First-principles data

Calculations on θ-Al2O3 (C2/m) with r2SCAN yield an atomic volume of 9 Å^3/atom. In the lab, it shows a volume of 9.37 Å³/atom (diffraction). Calculations on Ta5B3 (I4/mcm) with r2SCAN yield a formation energy of -0.6 eV per atom. Calculations on Co$_2$NbAs$_3$ (Pnma) with r2SCAN+rVV10 yield a density ρ of 8.20 g/cm^3, a decomposition energy ΔE$_d$ (compound minus competing phases) of 58 meV per atom, an energy of cohesion of 4.69 eV per atom and a density of states at the Fermi energy of 0.65 per eV per atom. With r2SCAN+rVV10, we obtain for a (110)-oriented surface of Sn$_3$PbTe$_4$ (Pm$\bar{3}$m) an E$_{surf}$ of 0.4 J m⁻². Calculations on Ta$_4$Ge (C2) with r2SCAN yield a formation energy of -0.2 eV per atom. Calculations on MnZnO$_2$ (I$\bar{4}$2d) with r2SCAN+U yield a maximum local moment m$_{max}$ of 4.01 μ_B, a magnetisation μ$_{0M}$ of 0.00 T and an energy of the lowest non-ferromagnetic order relative to the ferromagnetic state of -99.9 meV per magnetic atom. Calculations on a (12$\bar{3}$)-oriented surface of GaNi$_5$Ti$_6$ (P$\bar{1}$) with r2SCAN yield an E$_{surf}$ of 1.9 J m⁻². With r2SCAN, we obtain for Ca$_2$AsN$_3$ (Cmc2$_1$) an atomic volume of 15 Å^3/atom. With r2SCAN+DMFT at 600 K with a fixed double counting, paramagnetic, we obtain for VMn7C (P4/mmm) (double counting: fixed, bands: r2scan, kelvin: 600) a calculated paramagnetic-phase band gap from dynamical mean-field theory of 0.0 eV, a largest screened local moment along one axis from paramagnetic DMFT of 3.31 μ_B and a maximum instantaneous local moment along a single axis (DMFT) of 3.54 μ_B. Calculations on CsKNaSb (P-3m1) with HSEsol yield a calculated energy band gap of 1.0 eV. With r2SCAN, we obtain for VAg$_3$O$_4$ (C2/c) a formation energy of -1.2 eV per atom. Calculations on YYbI$_5$ (C2/m) with r2SCAN+rVV10 yield a formation energy of -1.6 eV per atom. With r2SCAN+rVV10, we obtain for CoF$_2$ (Pbcn) a density ρ of 4.76 g/cm^3, a decomposition energy ΔE$_d$ (compound minus competing phases) of 13 meV per atom and an energy of cohesion of 4.48 eV per atom. In experiments on CoF2 (P42/mnm), the density is 4.43 g/cm³ and the cohesive energy is 4.37 eV per atom (heats of formation). With r2SCAN, we obtain for VCrAl4 (P6422) (no spin) a formation energy of 0.0 eV per atom. With r2SCAN, we obtain for Al$_5$Mn$_8$V$_{11}$ (P4/mmm) an atomic volume of 14 Å^3/atom. Calculations on NbTiBa$_2$O$_6$ (I4$_1$/amd) with r2SCAN yield a density ρ of 6.39 g/cm^3, a decomposition energy ΔE$_d$ (compound minus competing phases) of 6 meV per atom, an energy of cohesion of 6.50 eV per atom and a density of states at the Fermi energy of 0.22 per eV per atom. Calculations on Zn$_2$Ag$_2$O$_5$ (P2$_1$/c) with r2SCAN yield a net magnetization of 0.0 μ_B/atom. With r2SCAN, we obtain for Ir$_3$O$_5$ (C2/c) (remark: the magnetic order is undecided) a net magnetization of 0.1 μ_B/atom. With r2SCAN, we obtain for monoclinic B2Ni2Tc (C2/m) a formation energy of -0.3 eV per atom. With r2SCAN, we obtain for a (2$\bar{1}$1)-oriented surface of Cr$_2$Ti$_5$C$_7$ (P$\bar{1}$) an E$_{surf}$ of 1.5 J m⁻². Calculations on Zr$_3$BN$_5$ (P2$_1$/c) with r2SCAN yield a density ρ of 5.32 g/cm^3, a decomposition energy ΔE$_d$ (compound minus competing phases) of 55 meV per atom and an energy of cohesion of 6.90 eV per atom. Calculations on ZnCuMnP$_2$ (P2/m) with r2SCAN+rVV10 yield a density ρ of 5.34 g/cm^3, a decomposition energy ΔE$_d$ (compound minus competing phases) of 111 meV per atom, an energy of cohesion of 3.52 eV per atom and a density of states at the Fermi energy of 0.32 per eV per atom. Calculations on ZnGeC (P$\bar{3}$) with r2SCAN yield a formation energy of 0.1 eV per atom. With r2SCANh, we obtain for Mo$_4$Li$_3$O$_5$N$_3$ (P1) (NM calculation) a calculated E$_g$^dir of 0.97 eV and a density ρ of 5.79 g/cm^3.